Compound  Symmetry  System  Theory  Calculated band gap [eV]  measured
BaLa2Pt(11-20) surface  R-3m  slab thickness = 8.4 Å  HISS  0.0  -
Cr4Fe  C2/m  -  DFT-LDA  0.0  -
bismuth tungsten oxide (Bi2WO6)  Aea2  -  HSE  3.1  -
AgIn5  P4/mmm  (110) surface, 6.9 Å film  rMS-RPBEl  0.0  -
WTiO4(100) surface  P21212  slab thickness = 9.3 Å  HSEsol  0.9  -
Cu2ZnHfS4  P-42m  -  r²SCAN  1.3  -
HgZn2Cd2STe4  C2  -  r²SCANh  1.5  -
KCuH2(110) surface  C2/m  slab thickness = 4.2 Å  DFT-LDA  1.5  -
Hf6CuZn5  Immm  (001) surface, 20.7 Å film  HSE  0.0  -
NiWP2(10-10) surface  P63/mmc  slab thickness = 14.4 Å  HSE  0.0  -
molybdenum(IV) telluride (MoTe2)  P-6m2  2D slab, 2 ML  HISS  1.5  MoTe2 (P63/mmc): optical gap = 1.1 eV (nanostructure, 1 layer, absorption spectrum)
VRuCoGa  F-43m  (110) surface, 6.2 Å film  GGA-PBEsol  0.0  -
Ba2TaS2Se2(100) surface  I4/mmm  slab thickness = 4.8 Å  HSEsol  0.0  -
Ti2Fe2CoIrIn2  P-4m2  -  r²SCAN  0.0  -
Sc2Zr2O7(110) surface  C2/m  slab thickness = 5.3 Å  HSE  5.2  -
Mg3Ru  I4/mmm  (100) surface, 6.1 Å film  GGA-PBEsol  0.0  -